Calculated properties

DSH run on GaInP2 (space group #156), -0.75% axial strain in the [1-100] direction finished: calculated band gap = 1.54 eV [measured: unstrained GaInP2 (phase not stated): band gap = 1.8 eV]
HSE06 hybrid DFT run on Li2Al2SSe3 (space group C2) finished: mean distance from the Li site to its 4 nearest neighbours = 2.529 Å
MACE-MPA-0 (machine-learned potential) run on CuSn3O4 (space group #38) (remark: doubtful: it includes the strain energy of another functional's geometry) finished: formation energy = -1.18 eV/atom
HSE06 hybrid DFT run on GaAlIn2Se4 (space group #5) (remark: doubtful: it includes the strain energy of another functional's geometry) finished: formation energy = -0.67 eV/atom
PET-MAD-S 1.6 (machine-learned potential) run on Fr2KInH2F4 (space group I4/mmm) finished: elastic constant C44 = 10.80 GPa, Poisson's ratio (Hill average) = 0.293, longitudinal speed of sound in a polycrystal = 2.976 km/s, transverse speed of sound in a polycrystal = 1.610 km/s, elastic Debye temperature = 195.0 K
r2SCAN+D4+SOC run on In2CuAgSe2Te2 (space group #5) finished: volume = 28.8 Å³/atom
r2SCAN meta-GGA run on Ga2Al2In3SbAs6 (space group #8) finished: volume = 25.9 Å³/atom
HSE03 run on Zn2NiCu (space group #123) finished: calculated band gap = 0.00 eV
r2SCAN meta-GGA run on Zr2Se (space group #164), keeping the Zr2S lattice finished: density of states within about 0.2 eV of the Fermi level = 0.327 states/eV per atom, mean Fermi velocity = 3.169 10⁵ m/s
r2SCAN meta-GGA run on BeLiSb (space group #216) finished: volume = 18.3 Å³/atom [measured: BeLiSb (P63mc): volume = 16.78 Å³/atom (diffraction)]
MEAM (force field) run on PdAl2 (space group Fm-3m), +1.2% biaxial strain in the (001) plane finished: lowest optical phonon at the zone centre (negative if imaginary) = 213.9 cm⁻¹
BLYP run on VRuPt2 (space group P4/mmm) finished: density of states within about 0.4 eV of the Fermi level = 0.961 states/eV per atom, spin polarisation near the Fermi level = 27.74 %, largest spin moment on one atom = 0.557 μB
r2SCAN+D3(BJ) run on SrBa2As2O8 (space group #166) finished: calculated smallest direct gap = 5.329 eV
r2SCAN meta-GGA run on ZnPt2Ru (space group #119) finished: volume = 14.4 Å³/atom
HSE06 hybrid DFT run on Hg3La2Ba (space group #123) finished: elastic constant C33 = 65.36 GPa, elastic constant C44 = 23.37 GPa, Poisson's ratio (Hill average) = 0.284, longitudinal speed of sound in a polycrystal = 2.809 km/s, transverse speed of sound in a polycrystal = 1.543 km/s, elastic Debye temperature = 161.3 K
OFR2 run on antiperovskite InSc3N, -3.6% axial strain in the [110] direction finished: volume = 17.0 Å³/atom [measured: unstrained InSc3N (Pm-3m): volume = 17.60 Å³/atom (diffraction)]
DFT-LDA run on Ge3S5Te (space group P31m) finished: formation energy = -0.25 eV/atom
SCAN run on Mg2Cu6C (space group Fm-3m) finished: volume = 12.1 Å³/atom
r2SCAN+SOC run on NbSiAs (space group P4/nmm) finished: calculated band gap = 0.00 eV [measured: band gap = 0 eV (a metal, no gap)]
SevenNet-l3i5 (machine-learned potential) run on YNiCuZn (space group R3m) finished: volume = 17.2 Å³/atom
HSE06 hybrid DFT run on AgAlSiS4 (space group I-4), +0.5% biaxial strain in the (001) plane finished: calculated band gap = 4.01 eV
DFT (PBEsol) run on NdCsS2 (space group #166) finished: formation energy = -1.81 eV/atom
DFT (PBEsol) run on InAl4Sb5 (space group Imm2) (remark: without LO-TO splitting) finished: highest zone-center phonon = 316 cm-1
DFT (PBEsol) run on Sc2IrNi (space group Cmmm) finished: volume = 15.7 Å³/atom
r2SCAN+rVV10 run on GeSb2Te4 (space group R3m) finished: lowest optical phonon at the zone centre (negative if imaginary) = 35.40 cm⁻¹
MACE-MPA-0 (machine-learned potential) run on In2YbSb2 (space group #164) finished: formation energy = -0.32 eV/atom
SCAN run on zincblende MnN finished: calculated smallest direct gap = 0.586 eV
PET-OMat-S (machine-learned potential) run on WTi4 (space group #166) (remark: without LO-TO splitting) finished: highest zone-center phonon = 229 cm-1
r2SCAN meta-GGA run on AgSrO2 (space group #12) (remark: doubtful) finished: mean electronic relative permittivity = 9.106, long-wavelength refractive index (mean over directions) = 3.018
PET-MAD-S 1.6 (machine-learned potential) run on AlLaBr6 (space group #225) finished: formation energy = -1.71 eV/atom
vdW-DF3-opt2 run on GaCoGe (space group #216) (remark: without LO-TO splitting) finished: highest zone-center phonon = 218 cm-1
r2SCAN+SOC run on Bi3Zn4Ba2P (space group #21), +3% isotropic strain within the (001) plane finished: volume = 27.5 Å³/atom